Simulation summary

compound	symmetry	case	functional	remark	result	experiment
Na₂MgSnSe₄	No. 82	at 1 GPa	DFT-r2SCAN	without LO-TO splitting	highest phonon wavenumber at q = 0 (without LO–TO splitting) 314 cm⁻¹	-
face-centered cubic palladium	-	-	DFT (LDA)	-	DOS within ~0.2 eV of E_F 2.131 states/eV per atom; average Fermi velocity 3.081 10⁵ m/s; Hill-averaged shear modulus G_H 56.38 GPa; E_VRH 156.1 GPa; c11 271.4 GPa; c12 203.1 GPa	shear modulus 44 GPa (ultrasonic pulse-echo overlap), Young's modulus 124 GPa (298 K), C11 224 GPa (single crystal, 298 K), C12 173 GPa (fcc)
AlB₂N₂P	No. 119	at 5 GPa	DFT-r2SCAN	-	unit-cell parameter a 2.958 angstrom; c 12.55 angstrom; density ρ 3.254 g/cc; average nearest-neighbour interatomic distance 1.760 angstrom; smallest first-neighbour distance of phosphorus 1.894 angstrom; maximum distance from P to its first-shell neighbors 1.894 angstrom	-
W₂MoS₅Se	No. 8	-	SCAN+rVV10	doubtful	electron band mass 0.62 m₀	-
ZrSnSe₂Te₂	No. 156	-	r2SCAN+rVV10	without LO-TO splitting	highest phonon wavenumber at q = 0 (without LO–TO splitting) 232 cm⁻¹	-
MoSSe	No. 8	+2.25% biaxial strain in the (100) plane, other dimensions held	GW (G₀W₀@r2SCAN)	-	theoretical bandgap 1.08 eV	MoSSe (P3m1): band gap 1.96 eV (film, 1 layer, 13 K, scanning tunnelling spectroscopy)
CsGaTe₂	No. 15	-	DFT-r2SCAN	-	minimum optical phonon frequency ω_min at the Γ point (imaginary modes negative) 16.61 cm⁻¹; mean electronic dielectric constant ε_∞ 4.861; long-wavelength refractive index n_∞ averaged over polarisation directions 2.205	-
Mg₃RhGa₂	No. 71	-	DFT-r2SCAN	-	DOS within ~0.2 eV of E_F 0.433 states/eV per atom	-
Ti₂IrAg	No. 123	-	DFT-HSE06	-	theoretical bandgap 0.00 eV	-
AgZnSO4F	C2/c	-	PBEsol+D3	doubtful	direction-averaged hole mass m_h (harmonic mean) 6.055 m₀	-
aluminum arsenate (AlAsO₄)	No. 82	-	MS-PBEl	-	V/N 17.0 Å³ per atom	AlAsO4 (P3121): volume 13.63 Å³/atom (293 K, diffraction)
Cu2MnSnSSe3	Cm	-	r2SCAN+rVV10	-	net magnetic moment μ 0.62 μB per atom	-